DFT results

When Y6Co4NiPd [I4/mmm] (under uniaxial strain of +2.4% in the [100] direction) is calculated with PBEsol, the N(E) within ~0.4 eV of EF is 0.623 states/eV per atom, the spin polarization around the Fermi energy is -5.17 %, the maximum site-projected spin moment is 0.769 Bohr magnetons, the energy difference ΔE with respect to the unstrained lattice is 3.236 meV per atom and the uniaxial normal stress (compression negative) is 2.391 GPa. Experiment gives SiC (P63mc) a volume of 10.34 Å³/atom (diffraction). When 2H-SiC is calculated with PBEsol, the cell volume per atom is 10.3 Å³ per atom. We ran GW (G₀W₀@HSE06) on KRhTe2 [R-3m] and found that its computed bandgap is 1.61 eV. When BiPTe2I2 [Pm] is calculated with PET-OMat-S+D3(BJ) (machine-learned potential), the frequency of the lowest Γ-point optical mode (negative values denote imaginary frequencies) is 43.88 cm^-1. When Sc2SeS [R3m] is calculated with optPBE-vdW, the N(E) within ~0.2 eV of EF is 0.242 states/eV per atom and the mean Fermi speed is 2.595 10⁵ m/s. We ran r2SCAN on RbIF2 [C2/m] and found that its cell volume per atom is 28.8 Å³ per atom. When Ti6C3N2 [C2/m] is calculated with WC (remark: doubtful: it includes the strain energy of another functional's geometry), the formation enthalpy is -1.47 eV atom⁻¹. We ran r2SCAN on LaMgAg [I4/mmm] and found that its N(E) within ~0.2 eV of EF is 0.931 states/eV per atom, its direction-averaged ωp is 3.292 eV, its ab-plane unscreened plasma frequency is 3.191 eV, its ħω_p,c is 3.484 eV, its product of resistivity and electron mean free path, averaged over directions is 17.71 10⁻¹⁶ Ω m² and its ρ0λ within the basal plane is 18.81 10⁻¹⁶ Ω m². When Nb2Rh [I4/mcm] is calculated with r2SCAN, the calculated density is 9.354 g/cm3, the average nearest-neighbor distance ⟨dNN⟩ is 2.676 Å, the a is 6.258 Å, the unit-cell parameter c is 5.235 Å and the average distance from the Rh site to its 10 nearest neighbors is 2.687 Å. We ran PBEsol on SrScAs [P4/nmm] (remark: doubtful) and found that its resistivity ρ at 300 K is 63.9 μΩ cm. When MgCuZn2 [P63/mmc] is calculated with HSE06, the computed bandgap is 0.00 eV. We ran PBEsol on Nb2IrCu [P4/mmm] and found that its formation enthalpy is -0.19 eV atom⁻¹. When LuZrF6 [Fm-3m] is calculated with MS0, the N(E) within ~0.2 eV of EF is 1.125 states/eV per atom. We ran HSE06 on TaVN [P31m] and found that its N(E) within ~0.2 eV of EF is 0.288 states/eV per atom. In the lab, Ti3Cu (P4/mmm) shows a volume of 15.53 Å³/atom (diffraction). We ran HSE06 on Ti3Cu [Pm-3n] and found that its cell volume per atom is 15.4 Å³ per atom. When BeZnS2 [I-42d] is calculated with r2SCAN (remark: without LO-TO splitting), the highest phonon wavenumber at q = 0 (without LO–TO splitting) is 557 cm^-1. Experimentally, unstrained MgTe (zincblende, F-43m) has a band gap of 3.4 eV (direct, low temperature). When MgTe [Fm-3m] (+1.5% (001) biaxial strain, out-of-plane dimension fixed) is calculated with r2SCAN, the computed direct band gap is 2.669 eV. When Pt4Ag [C2/m] is calculated with PBEsol, the a is 4.771 Å, the b-axis length is 2.761 Å, the unit-cell parameter c is 11.69 Å, the calculated density is 19.33 g/cm3, the average nearest-neighbor distance ⟨dNN⟩ is 2.756 Å and the average distance from Ag to its 12 nearest neighbors is 2.800 Å. When ordered Ge0.5Sn2.5C [P3m1] is calculated with HSE06, the frequency of the lowest Γ-point optical mode (negative values denote imaginary frequencies) is -72.68 cm^-1. We ran mTASK on In2GaP3 [I-4m2] and found that its computed direct band gap is 2.039 eV. When Ga4NP2Sb [P3m1] (under uniaxial strain of -2% in the [1-100] direction) is calculated with HISS, the cell volume per atom is 19.3 Å³ per atom. We ran PBEsol on Hf2CN4 [P-3m1] and found that its elastic modulus C13 is 118.7 GPa, its elastic modulus C33 is 345.2 GPa, its elastic modulus C44 is 15.83 GPa, its Poisson's ratio νH in the Hill approximation is 0.413, its polycrystalline longitudinal sound velocity is 5.192 km s⁻¹ and its transverse acoustic velocity vT in polycrystalline form is 1.994 km s⁻¹. When Zr2FeHg [P4/mmm] is calculated with HSE06 (remark: doubtful: it relaxed to a cell whose proportions differ from the given one's by over 8%), the frequency of the lowest Γ-point optical mode (negative values denote imaginary frequencies) is -226.6 cm^-1. When PtMn [P4/mmm] is calculated with HSE06, the total magnetic moment per atom is 0.00 Bohr magnetons per atom.